* Au2AgInSn4 (P2/m, monoclinic): r2SCAN meta-GGA volume 24.5 Å^3/atom
* ordered WReSe3.5Te0.5 (P3m1, trigonal): PBE+D3(BJ) average DOS within approximately ±0.4 eV of the Fermi level 0.477 states/eV per atom, electron spin polarization in an energy window around EF 17.62 %, largest on-site spin moment 0.394 μ_B
* La2Y2Lu2O9 (P3m1, trigonal): HSEsol calculated lowest direct bandgap 5.246 eV
* ordered Ta0.5Nb0.5P (P-6, hexagonal): PET-OMat-S (machine-learned potential) volume 18.2 Å^3/atom
* ordered ZnSe0.5Te0.5 (R3m, rhombohedral), +0.5% biaxial strain parallel to (0001): DFT-LDA (remark: without LO-TO splitting) top zone-centre optical mode 230 cm^-1
* Mn2SeSO8 (Amm2, orthorhombic): r2SCAN meta-GGA maximum distance from Se to its first-shell neighbors 1.674 Å
* GaTe, ultrathin sheet, in-plane uniaxial ε = +1%, ⊥ shortest lattice translation: PBEsol+D3 reciprocal of the direction-averaged inverse hole effective mass 0.322 m₀
* KCuZrS3 (Cmcm, orthorhombic), +2% biaxial strain parallel to (100): DFT (PBE) lattice constant a 3.746 Å, b-axis lattice constant 14.63 Å, c 10.02 Å, density 3.507 g/cm3, average nearest-neighbour interatomic distance 2.519 Å, shortest center-to-vertex distance in the S coordination polyhedron 2.308 Å [experiment: KCuZrS3 (Cmcm): a = 3.73, b = 13.915, c = 9.754 Å (single crystal, 113 K, single-crystal X-ray diffraction, on the paper's own axes)]
* zinc-blende GaP: vdW-DF-cx volume 20.2 Å^3/atom [experiment: volume 20.24 Å³/atom (diffraction)]
* ZnSiS3 (R3c, rhombohedral), uniaxial strain ε = +1% along [0001]: DFT (PBE) mean lateral strain ε_lat -0.157 %
* GaAlNAs (P3m1): DFT (PBE) volume 16.6 Å^3/atom
* CPb3 (Pm, monoclinic), uniaxial strain ε = -3.6% along [100]: r2SCAN+rVV10 average DOS within approximately ±0.4 eV of the Fermi level 0.356 states/eV per atom, strain-induced change in total energy 2.226 meV atom⁻¹, longitudinal stress in uniaxial tension (+) or compression (−) -0.540 GPa
* ScInSi2O7 (C2): SevenNet-l3i5 (machine-learned potential) K0 153 GPa
* rutile TiO2, +3% (110) biaxial strain, out-of-plane dimension fixed: DFT-LDA lowest zone-center optical phonon frequency (negative if imaginary) -204.2 cm^-1, average high-frequency dielectric constant 8.241, direction-averaged n(0) 2.871 [experiment: unstrained TiO2 (rutile, P42/mnm): electronic permittivity 7, refractive index 2.6 (single crystal, at 1000 nm)]
* VSiCSn (P3m1, trigonal): rev-vdW-DF2 average DOS within approximately ±0.4 eV of the Fermi level 0.742 states/eV per atom, electron spin polarization in an energy window around EF 16.24 %, largest on-site spin moment 1.739 μ_B
* WNbS3Se (P3m1, trigonal): GFN1-xTB (tight binding) lowest zone-center optical phonon frequency (negative if imaginary) 15.53 cm^-1
* RuRh (P2/m, monoclinic), +2.25% biaxial strain parallel to (010): DFT-LDA (remark: doubtful: it includes the strain energy of another functional's geometry) strain-induced change in total energy 67.79 meV atom⁻¹
* PbTiO3 (R3m, rhombohedral): DFT (PBE) lowest zone-center optical phonon frequency (negative if imaginary) 60.71 cm^-1, average high-frequency dielectric constant 7.182, direction-averaged n(0) 2.680, double refraction (ne − no) -0.208 [experiment: PbTiO3 (P4mm): electronic permittivity 7 (300 K); PbTiO3 (tetragonal, P4mm): refractive index 2.75 (at 589 nm)]
* zinc-blende InP (F-43m, cubic): TPSS νH 0.281, empirical Vickers hardness estimate 4.644 GPa, polycrystalline longitudinal sound velocity 4.689 km/s, transverse sound velocity vt of the polycrystalline aggregate 2.587 km/s, θD^el 288.5 K [experiment: Poisson's ratio 0.36, microindentation hardness 4.3 GPa (300 K), longitudinal speed of sound 5.16 km/s, transverse speed of sound 3.1 km/s, Debye temperature 424 K (sphalerite, 200 K, calorimetric, from heat capacity at the stated temperature)]
* HfZrTi2N4 (Pmmm), +1.6% biaxial strain in the (010) plane: DFT (PBEsol) lattice constant a 3.158 Å, b-axis lattice constant 4.350 Å, c 6.320 Å, density 8.061 g/cm3, average nearest-neighbour interatomic distance 2.175 Å, shortest center-to-vertex distance in the Zr coordination polyhedron 2.175 Å
* HgTe (F-43m, cubic): CHGNet 0.3.0+D3(BJ) (machine-learned potential) (remark: without LO-TO splitting) top zone-centre optical mode 71 cm^-1 [experiment: HgTe (zinc blende, F-43m): highest zone-centre phonon 116 cm⁻¹ (film, 1.5 K, resonant Raman scattering)]
* TaGe (P63/mmc), at 4 GPa, started as wurtzite: DFT (PBE) average DOS within approximately ±0.2 eV of the Fermi level 0.805 states/eV per atom, mean Fermi speed 4.112 10⁵ m/s, enthalpy relative to the zinc-blende phase -695.1 meV atom⁻¹
* FeCoNi2 (Pmm2, orthorhombic), -2.4% biaxial strain parallel to (100): DFT (PBEsol) average DOS within approximately ±0.4 eV of the Fermi level 0.847 states/eV per atom, electron spin polarization in an energy window around EF -44.78 %, largest on-site spin moment 2.712 μ_B, strain-induced change in total energy 11.94 meV atom⁻¹, average in-plane normal stress (+ tensile, − compressive) -7.842 GPa
* Os2Si3 (Pbcn, orthorhombic), +3% (001) biaxial strain, out-of-plane dimension fixed: PBE0@PBE calculated lowest direct bandgap 2.490 eV [experiment: unstrained Os2Si3 (Ru2Si3 type, orthorhombic, Pbcn): band gap 2.3 eV (300 K, direct)]
* ZrSn3O8 (P2, monoclinic): MACE-MPA-0 (machine-learned potential) ΔEf -2.21 eV per atom
* CdI2-type MgBr2 (P-3m1, trigonal): PET-MAD-S 1.6+D3(BJ) (machine-learned potential) volume 26.2 Å^3/atom
* AuSn8Sb (C222): DFT (PBEsol) ΔEf -0.01 eV per atom
* Sr2TiNbO6 (I4/m), -1.5% biaxial strain in the (001) plane: AM05 volume 12.2 Å^3/atom
* hexagonal La2O3, -3% biaxial strain parallel to (0001): HSE06@PBE calculated energy band gap 5.64 eV [experiment: unstrained La2O3 (P-3m1): band gap 6.0 eV (indirect, approximate)]
* GePbCSn (Pmm2): PET-OMat-S (machine-learned potential) (remark: without LO-TO splitting) top zone-centre optical mode 497 cm^-1
* TaZrC (P3m1, trigonal): DFT (PBEsol) average DOS within approximately ±0.4 eV of the Fermi level 0.772 states/eV per atom
* ordered W0.5Mo0.5S2 (P-6m2, hexagonal): PBE0@PBE calculated energy band gap 1.96 eV [experiment: W0.5Mo0.5S2 (alloy, P63/mmc): band gap 1.4 eV (photoluminescence at ambient conditions)]